{"compound": "ZrPdNiGa", "space_group": "F-43m", "system": "on the lattice of ZrPdNiSn", "method": "mBEEF", "calculated E_gap [eV]": 0.00}
{"compound": "cubic intermetallic TiRh2Zn", "space_group": "Fm-3m, No. 225", "method": "r²SCAN", "formation energy from the elements [eV/atom]": -0.86}
{"compound": "C49 HfSi2", "system": "+1% isotropic strain within the (010) plane", "method": "HSE", "mean atomic volume [Å³ per atom]": 16.4, "lab value": "unstrained HfSi2 (Cmcm): volume = 16.23 Å³/atom (diffraction)"}
{"compound": "rhombohedral magnesium lanthanum tin oxide MgLa2SnO6", "space_group": "R-3, No. 148", "system": "uniaxial strain ∥ [0001]: +2.4%", "method": "GGA-PBEsol", "remark": "without LO-TO splitting", "highest phonon wavenumber at q = 0 (without LO–TO splitting) [cm-1]": 654, "lab value": "unstrained MgLa2SnO6 (P21/c): highest zone-centre phonon = 668.6 cm⁻¹ (powder, Raman)"}
{"compound": "monoclinic lead silicide PbSi5", "space_group": "C2/m, No. 12", "system": "+1.2% isotropic strain within the (001) plane", "method": "r²SCAN", "mean atomic volume [Å³ per atom]": 23.3}
{"compound": "rhombohedral indium aluminum sulfide In3AlS6", "space_group": "R3, No. 146", "method": "LDA", "electron effective mass [m_e]": 0.10}
{"compound": "Y2AlSi2", "space_group": "Immm", "method": "GGA-PBEsol", "ρ(300 K) [μΩ-cm]": 25.3}
{"compound": "tetragonal Cu2InPSe4", "space_group": "I-42m, No. 121", "method": "r²SCAN", "ρ_calc [g/cm3]": 5.114, "average nearest-neighbor distance [Å]": 2.453, "lattice constant a [Å]": 5.726, "c-axis lattice parameter [Å]": 11.66, "mean bond length between the In site and its 4 nearest neighbours [Å]": 2.629}
{"compound": "SrMg2Pd", "space_group": "R3m", "method": "SevenNet-l3i5 (machine-learned potential)", "formation energy from the elements [eV/atom]": -0.40}
{"compound": "cubic perovskite NbCaO3", "space_group": "Pm-3m, No. 221", "method": "r²SCAN", "frequency of the lowest Γ-point optical mode (negative values denote imaginary frequencies) [cm-1]": -84.77}
{"compound": "monoclinic CdMg2C3N6", "space_group": "C2/m, No. 12", "method": "r²SCAN", "remark": "doubtful", "electron effective mass [m_e]": 1.06}
{"compound": "tetragonal Al4NPAs2", "space_group": "I-4, No. 82", "method": "GFN1-xTB (tight binding)", "bulk modulus B0 [GPa]": 74}
{"compound": "trigonal RhNa2O2F", "space_group": "P-3m1, No. 164", "method": "LDA", "average high-frequency dielectric constant": 5.002, "static refractive index n(0) averaged over directions": 2.236, "birefringence Δn (ne − no)": -0.825}
{"compound": "tetragonal intermetallic Ba2Y2LiAg3", "space_group": "I4mm, No. 107", "system": "uniaxial [001] strain of -1.5%, laterally clamped", "method": "HISS", "density of states within about 0.2 eV of the Fermi energy [states/eV per atom]": 0.741, "strain-induced change in total energy [meV/atom]": 1.171, "uniaxial stress (tension positive) [GPa]": -0.935}
{"compound": "tetragonal intermetallic YTiIr2Al", "space_group": "I-4m2, No. 119", "method": "HSE", "remark": "without LO-TO splitting", "highest phonon wavenumber at q = 0 (without LO–TO splitting) [cm-1]": 364}
{"compound": "CsBC", "space_group": "P-6m2", "method": "PET-OMat-S (machine-learned potential)", "remark": "without LO-TO splitting", "highest phonon wavenumber at q = 0 (without LO–TO splitting) [cm-1]": 707}